{"compound": "TaNb2V3N6", "space_group": "Pm", "method": "PET-OMat-S (machine-learned potential)", "average volume per atom [Å³/atom]": 9.9}
{"compound": "CsCu₂Br₃", "space_group": "#63", "system": "at a pressure of 1 GPa", "experiment": "CsCu2Br3 (Cmcm) at ambient pressure: volume 29.52 Å³/atom (diffraction)", "method": "DFT-LDA", "average volume per atom [Å³/atom]": 24.9}
{"compound": "h-MgO", "space_group": "P63/mmc", "system": "at 8 GPa", "experiment": "MgO (Fm-3m) at ambient pressure: volume 9.31 Å³/atom (296 K, diffraction)", "method": "DFT (PBEsol)", "average volume per atom [Å³/atom]": 10.5}
{"compound": "SnZrSSe₃", "space_group": "#156", "method": "PET-MAD-S 1.6+D3(BJ) (machine-learned potential)", "average volume per atom [Å³/atom]": 25.2}
{"compound": "Mn5Si3-type pentaniobium trisilicide", "experiment": "Nb5Si3 (I4/mcm): volume 16.03 Å³/atom (diffraction)", "method": "DFT (PBE)", "average volume per atom [Å³/atom]": 16.3}
{"compound": "Mo3WSe8", "space_group": "Imm2", "system": "+3.6% biaxial strain in the (010) plane", "method": "PBE+D3(BJ)", "average volume per atom [Å³/atom]": 20.9}
{"compound": "TiFeO3", "space_group": "R3c", "experiment": "TiFeO3 (R-3): volume 10.53 Å³/atom (diffraction)", "method": "MACE-MPA-0 (machine-learned potential)", "average volume per atom [Å³/atom]": 11.0}
{"compound": "Cu", "space_group": "Fm-3m", "experiment": "volume 11.81 Å³/atom (diffraction)", "method": "DFT-LDA", "average volume per atom [Å³/atom]": 10.8}
{"compound": "BaAl₄", "space_group": "#139", "system": "at a pressure of 6 GPa", "method": "PET-OMat-S (machine-learned potential)", "average volume per atom [Å³/atom]": 21.5}
{"compound": "HfNb", "space_group": "Pm-3m", "method": "DFT (PBEsol)", "average volume per atom [Å³/atom]": 19.2}
{"compound": "CeYCo4Si4", "space_group": "C2/m", "system": "+2% biaxial strain in the (001) plane", "method": "PET-OMat-S (machine-learned potential)", "average volume per atom [Å³/atom]": 15.3}
{"compound": "monoclinic aluminum orthoniobate", "space_group": "#12", "system": "-2.4% strain applied along the [100] axis", "method": "MACE-MPA-0 (machine-learned potential)", "average volume per atom [Å³/atom]": 12.2}